Simulation summary

In the lab, YCuTe2 (low-temperature trigonal, P-3m1) shows a band gap of 0.6 eV (ceramic). When monoclinic YCuTe2 (space group P2/m) is calculated with HSE06, the calculated band gap is 0.69 eV. We ran HSE06 on tetragonal Cs4Ge3Br10 (space group I4/mmm) and found that its calculated band gap is 1.26 eV. When triclinic Au5GaSn4 (space group P1) is calculated with r2SCAN, the calculated band gap is 0.00 eV. We ran r2SCAN on KGdP4O12 (space group P21/c) and found that its calculated band gap is 5.37 eV. When monoclinic C18H8N5S2 (space group P21/m) is calculated with r2SCAN+rVV10, the calculated band gap is 0.00 eV. When monoclinic CsScSiS4 (space group P21/m) is calculated with r2SCAN+rVV10, the calculated band gap is 2.25 eV. We ran HSE06 on Cs6AuH3F2 (space group C2/m) and found that its calculated band gap is 2.86 eV. We ran HSE06 on BiThNSe2 (space group P4/nmm) and found that its calculated band gap is 0.75 eV.